First-principles data

SnGeSiS₆ (Cc) / r2SCAN meta-GGA / calculated bandgap: 2.2 eV
ZnSn₃O₄ (Cmmm) / HSEsol / calculated bandgap: 0.0 eV
MgCuZn2O4 (P3m1) / WC / calculated bandgap: 0.0 eV
SnZrPb₂O₆ (P4mm), (110)-plane biaxial strain: +1% / HSE06@PBE / calculated bandgap: 3.5 eV
ZrHf₂C₃ (Cmmm) / GGA-PBE / calculated bandgap: 0.0 eV
PdNa₂C₂ (P-3m1), +2% (0001) biaxial strain, out-of-plane dimension fixed / GGA-PBEsol / calculated bandgap: 0.7 eV [expt.: unstrained PdNa2C2 (P-3m1): smallest direct gap = 2.09 eV (powder, diffuse reflectance)]
Mo4Se3Te5 (Pm), -1% biaxial strain in the (001) plane / GLLB-SC / calculated bandgap: 1.2 eV
Mn3S4 (Fd-3m) / HSE06 hybrid DFT (remark: not the ground state) / calculated bandgap: 0.0 eV
RuNiIrAl2 (I4mm) / WC / calculated bandgap: 0.0 eV
TiSnBa₂O₆ (Fm-3m) / HSE06 hybrid DFT / calculated bandgap: 4.2 eV
ZrTiCrN₃ (P3m1) / r2SCAN meta-GGA / calculated bandgap: 0.0 eV
TiO₂-II, -0.8% axial strain in the [001] direction / r2SCAN meta-GGA / calculated bandgap: 3.0 eV [expt.: TiO2 (Pbcn): band gap = 3.18 eV (powder, nanostructure, valence-loss EELS and UV-VIS diffuse reflectance)]
ordered In₀.₂₅Ga₀.₅Sc₀.₂₅N (P3m1) / GGA-PBE / calculated bandgap: 1.2 eV
Ba2Hf2N3Cl3 (P-4m2) / LAK / calculated bandgap: 0.7 eV
ordered In₀.₈Ga₀.₂P₀.₆As₀.₄ (R3m), (0001)-plane biaxial strain: +1.2% / PBE+D3 / calculated bandgap: 0.0 eV
4H-SiC (P63mc), -2.4% biaxial strain in the (0001) plane / GGA-PBEsol / calculated bandgap: 1.9 eV [expt.: unstrained SiC (4H, P63mc): band gap = 3.1 eV (298 K)]
AlN, sheet, -1.6% uniaxial strain along a shortest lattice vector / GGA-PBE / calculated bandgap: 2.9 eV
LaLiSb₂O₇ (I-4m2) / GGA-PBEsol / calculated bandgap: 0.2 eV
Pb2ZrTiO6 (Fm-3m), at 5 GPa / r2SCAN meta-GGA / calculated bandgap: 2.8 eV
Ir₃CoHf₄Sb₄ (P-43m) / r2SCAN meta-GGA / calculated bandgap: 1.3 eV
InGaAlAs3 (Imm2) / GGA-PBE / calculated bandgap: 0.3 eV
tetragonal ZrO₂, uniaxial [110] strain of +3%, laterally clamped / PBE0@PBE / calculated bandgap: 6.5 eV [expt.: unstrained ZrO2 (tetragonal, P42/nmc): band gap = 5.8 eV]
VOTe (Cmmm) / r2SCAN meta-GGA / calculated bandgap: 0.0 eV
InScYN₃ (P3m1) / DFT-LDA / calculated bandgap: 1.1 eV
wurtzite ZnS (P6₃mc) / revPBE+D3 / calculated bandgap: 2.4 eV [expt.: band gap = 3.91 eV (2H, 2 K, gap at Gamma)]
PbVTiS₆, freestanding sheet, at the lattice parameters of TiVSnS₆ / GGA-PBEsol / calculated bandgap: 0.0 eV
Bi₂ZnTe₄, freestanding sheet / vdW-DF2 / calculated bandgap: 0.6 eV
rock-salt CaTe / RPBE / calculated bandgap: 1.8 eV [expt.: optical gap = 4.1 eV]
ordered In₀.₅Ga₀.₂₅Al₀.₂₅N (Pm) / HSE06 hybrid DFT / calculated bandgap: 1.9 eV
ordered GaP₀.₄As₀.₆ (R3m), +2.25% axial strain in the [11-20] direction / r2SCAN meta-GGA / calculated bandgap: 1.2 eV [expt.: unstrained GaP0.4As0.6 (alloy, F-43m): band gap = 1.91 eV (300 K)]
CaCdF4 (P4/mmm) / MS2 / calculated bandgap: 4.3 eV
ordered Si₀.₅Ge₀.₅ (Pmma) / GGA-PBE / calculated bandgap: 0.3 eV [expt.: Si0.5Ge0.5 (alloy, amorphous): optical gap = 1.43 eV (film, hydrogenated a-Si,Ge:H, about 50 at.% Ge, magnetron sputtered, Tauc plot)]